Task: estimate the r²SCAN result for TaNb3S4Se4 (P3m1) (remark: doubtful).
Answer: DOS within ~0.4 eV of E_F 0.662 states/eV per atom

Q: What does r²SCAN give for Mo3IrO8 (R-3) (-1.6% isotropic strain within the (0001) plane)?
A: The DOS within ~0.4 eV of E_F is 0.217 states/eV per atom, the spin polarization near E_F is 82.55 % and the largest local magnetic moment (spin contribution) is 1.057 Bohr magnetons.

Task: estimate the PBE+D3(BJ) result for VPtS2Se2 (P-3m1) (+0.8% biaxial strain in the (0001) plane).
Answer: DOS within ~0.4 eV of E_F 0.479 states/eV per atom, spin polarization near E_F 68.76 %, largest local magnetic moment (spin contribution) 1.316 Bohr magnetons, strain-induced change in total energy 0.967 meV atom⁻¹ and average in-plane stress (tensile positive) 1.057 GPa

Q: What does TPSS give for Pt4Pd3NiSi8 (Pm)?
A: The DOS within ~0.4 eV of E_F is 0.266 states/eV per atom.

Task: estimate the GGA-PBE result for CuRu2P2I2 (F-43m).
Answer: DOS within ~0.4 eV of E_F 0.438 states/eV per atom

Q: What does GGA-PBE give for C14 HfFe2 (P63/mmc) (+1.5% uniaxial strain along [0001]) (remark: doubtful)?
A: The DOS within ~0.4 eV of E_F is 0.870 states/eV per atom.

Task: estimate the WC result for Nb2CN (Cmmm) (P4/mmm-type ordering).
Answer: DOS within ~0.4 eV of E_F 0.418 states/eV per atom

Task: estimate the optB88-vdW result for Sn3NbS5Se3 (P3m1).
Answer: DOS within ~0.4 eV of E_F 0.487 states/eV per atom

Q: What does WC give for NbSi5C6 (P3m1)?
A: The DOS within ~0.4 eV of E_F is 0.229 states/eV per atom.

When unstrained V3O5 (P2/c) is measured, the ordered moment is 1.05 μB (for V, 1.5 K, neutron powder diffraction).
Q: What does GGA-PBEsol give for high-temperature trivanadium pentoxide (C2/c) (-1% isotropic strain within the (001) plane)?
A: The DOS within ~0.4 eV of E_F is 0.652 states/eV per atom, the spin polarization near E_F is 73.17 %, the largest local magnetic moment (spin contribution) is 1.595 Bohr magnetons, the strain-induced change in total energy is 2.013 meV atom⁻¹ and the average in-plane stress (tensile positive) is -2.507 GPa.

Q: What does rSCAN give for TaRuS4 (P21/c) (at 15 GPa)?
A: The DOS within ~0.4 eV of E_F is 0.428 states/eV per atom.

Q: What does TPSS give for W2MoS9 (Cmmm) (at 2 gigapascals)?
A: The DOS within ~0.4 eV of E_F is 0.590 states/eV per atom.

Task: estimate the GGA-PBEsol result for ZrMoN2 (P3m1) (+1.12% [0001]/[1-100] shear strain).
Answer: DOS within ~0.4 eV of E_F 0.405 states/eV per atom, strain-induced change in total energy 0.972 meV atom⁻¹ and stress in shear 2.515 GPa

Task: estimate the r²SCAN result for CrTaAs2Cl2 (P-6m2).
Answer: DOS within ~0.4 eV of E_F 0.301 states/eV per atom

Q: What does GGA-PBE give for RuCo (P3m1)?
A: The DOS within ~0.4 eV of E_F is 1.134 states/eV per atom, the spin polarization near E_F is -4.06 % and the largest local magnetic moment (spin contribution) is 1.435 Bohr magnetons.

Q: What does GGA-PBEsol give for Hf5CuSn3 (P63/mcm) (at 2 gigapascals)?
A: The DOS within ~0.4 eV of E_F is 0.693 states/eV per atom.